Computed values

Calculations on ordered Hf0.5Ti0.5Se2 (P21/m) with MACE-MPA-0 (machine-learned potential) (remark: without LO-TO splitting) yield a top zone-centre optical mode of 211 1/cm. With GFN1-xTB (tight binding), we obtain for CuPt-ordered Ga2PAs (R3m) (remark: without LO-TO splitting) a top zone-centre optical mode of 304 1/cm. With WC, we obtain for ZrSi (Cmmm) (remark: without LO-TO splitting) a top zone-centre optical mode of 330 1/cm. Calculations on Al4TeSeS2 (P3m1) with PET-MAD-S 1.6+D3(BJ) (machine-learned potential) (remark: without LO-TO splitting) yield a top zone-centre optical mode of 460 1/cm. With SevenNet-l3i5 (machine-learned potential), we obtain for Hf2TiO6 (Immm) (remark: without LO-TO splitting) a top zone-centre optical mode of 646 1/cm. Calculations on zinc-blende CdTe (F-43m) (+0.75% biaxial strain in the (001) plane) with r2SCAN meta-GGA (remark: without LO-TO splitting) yield a top zone-centre optical mode of 136 1/cm. Experimentally, unstrained CdTe (F-43m) has a highest zone-centre phonon of 141 cm⁻¹ (Raman scattering). With CHGNet 0.3.0 (machine-learned potential), we obtain for Ge2STe (Pm) (+4.5% shear strain between [001] and [010]) (remark: without LO-TO splitting) a top zone-centre optical mode of 200 1/cm. Calculations on Al5GaP6 (P31m) (-0.8% biaxial strain in the (0001) plane) with DFT (PBE) (remark: without LO-TO splitting) yield a top zone-centre optical mode of 436 1/cm. With MACE-MPA-0 (machine-learned potential), we obtain for ZrRu2N3 (Immm) (remark: without LO-TO splitting) a top zone-centre optical mode of 342 1/cm. With PET-OMat-S (machine-learned potential), we obtain for La2PtZn (P4/mmm) (remark: without LO-TO splitting) a top zone-centre optical mode of 117 1/cm. With DFT (PBE), we obtain for ordered Ta0.5Nb0.5B (R-3m) (remark: without LO-TO splitting) a top zone-centre optical mode of 684 1/cm. With SevenNet-0 (machine-learned potential), we obtain for HfRuTiN3 (Imm2) (remark: without LO-TO splitting) a top zone-centre optical mode of 536 1/cm.